formula & space group & case & method & remark & result & experimental value \\
\hline
2H-SnS$_2$ & - & biaxially strained by -2% in the (0001) plane & PBE+D3(BJ) & - & computed bandgap 1.35 eV & unstrained SnS2 (CdI2 type, berndtite, P-3m1): band gap 2.2 eV \\
Ni2Al3 & P-3m1 & on the lattice of Pt2Al3 & PBEsol & - & basal-plane ρ$_e$-ph at 300 K 7.598 μΩ cm; c-axis ρ$_e$-ph at 300 K 11.91 μΩ cm; λ$_{ep}$ 0.187; mean free path l$_e$ of conduction electrons at 300 K 18.85 nm & - \\
Zr$_2$TiC$_3$ & I4/mmm & - & PET-OMAD-S (machine-learned potential) & - & E$_f$ -0.86 eV per atom & - \\
ZnTe & F$\bar{4}$3m & - & PBEsol & without LO-TO splitting & highest optical phonon frequency at Γ 182 cm⁻¹ & highest zone-centre phonon 177 cm⁻¹ (zinc blende, single crystal, 300 K, off-resonance Raman) \\